Formula, Symmetry, System, Theory, Remark, Result, experimental value
downeyite (SeO2), -, uniaxial strain ∥ [100]: -1.2%, HSE06+D3(BJ), -, theoretical minimum direct band gap 5.268 eV; median ħω of optical transitions 8.553 eV, -
HfSn2S5Se, Cm, at 1 GPa, r²SCAN+rVV10, -, theoretical minimum direct band gap 1.365 eV, -
GaBrF, No. 2, -, evGW0@PBEsol, -, theoretical minimum direct band gap 4.733 eV, -
P2-type NaCoO2, -, sheared by +4.5% between the [1-100] and [0001] axes, MS2, -, theoretical minimum direct band gap 2.345 eV, -
KLiSn4Cl10, No. 97, -, r2SCAN, -, theoretical minimum direct band gap 3.302 eV, -
Pb6SSe2Te3, C2/m, -, PBEsol, -, theoretical minimum direct band gap 0.425 eV, -
C16H10O4S10, No. 2, P = 1 GPa, rev-vdW-DF2, -, theoretical minimum direct band gap 0.609 eV, -
CsBr, Pm-3m, on the lattice of TlBr, GW (G0W0@HSE06), -, theoretical minimum direct band gap 7.200 eV, "unstrained CsBr (CsCl type, Pm-3m): band gap = 7.3 eV (mostly low-temperature values)"
Na3Ag3Bi2, No. 166, -, evGW@r²SCAN, -, theoretical minimum direct band gap 0.695 eV; median ħω of optical transitions 2.003 eV, -
LiLuNiGe, F-43m, -, HSE06, -, theoretical minimum direct band gap 1.217 eV; directionally averaged hole effective mass (harmonic mean) 0.213 m0, -
NaCaLaBr6, No. 143, -, HSE06, -, theoretical minimum direct band gap 5.113 eV, -
Pb9Sb8S21, No. 15, -, SG4, -, theoretical minimum direct band gap 1.345 eV, band gap = 1.5 eV (semseyite)
8H-SiC, -, "-2.4% biaxial strain parallel to (11-20), zero out-of-plane strain", r2SCAN, -, theoretical minimum direct band gap 3.250 eV, "unstrained SiC (3C, F-43m): smallest direct gap = 6.0 eV (298 K)"
BaSrZrTiO6, No. 216, -, HSE06, -, theoretical minimum direct band gap 3.881 eV, -
PbO, No. 225, -, LAK, doubtful: the gap is so narrow that the bands may be crossed or inverted, theoretical minimum direct band gap 0.136 eV, "PbO (P4/nmm): smallest direct gap = 2.84 eV (300 K, optical absorption)"
BaPbAl4S8, No. 89, +3% equibiaxial strain in (100), HSE06, -, theoretical minimum direct band gap 4.057 eV; strain energy 11.37 meV/atom; mean in-plane normal stress in the tension-positive convention 2.420 GPa, -